Compound  Space group  Case  Theory  Result  measured
C49 ZrSi2  -  -  DFT (PBE)  incompressibility 126 GPa  -
Co2TiGa  Fm-3m  -  DFT (r2SCAN)  V/N 12.3 Å³ per atom  volume = 12.50 Å³/atom (diffraction)
rocksalt PbSe  Fm-3m  -  revTPSS  incompressibility 51 GPa  bulk modulus = 47.7 GPa (cubic, from single-crystal elastic constants)
Cu2CoSnS4  I-42m  -  vdW-DF-cx  V/N 18.9 Å³ per atom  volume = 19.63 Å³/atom (diffraction)
AgBiP2S6  P-1  cell and ions relaxed in r2SCAN+rVV10  HISS  theoretical minimum direct band gap 2.48 eV  band gap = 1.7 eV (powder, 295 K, diffuse reflectance)
Ru2TiGe  Fm-3m  -  DFT (r2SCAN)  cohesive energy per atom 6.05 eV atom⁻¹  -
LaRhO3  Pnma  -  optB88-vdW  formation energy from the elements -2.40 eV atom⁻¹  -
Cs3Cu2I5  Pnma  -  DFT (PBEsol)  lattice constant a 10.054 Å; lattice parameter b 11.531 Å; c lattice constant 14.135 Å  a = 10.174, b = 11.653, c = 14.362 Å (diffraction, on the paper's own axes)